## double perovskite caesium silver indium bromide in Fm-3m, no. 225
hybrid DFT (HSE06) results
calculated smallest direct gap: 1.362 eV
experiment: optical gap = 2.36 eV (powder, diffuse reflectance)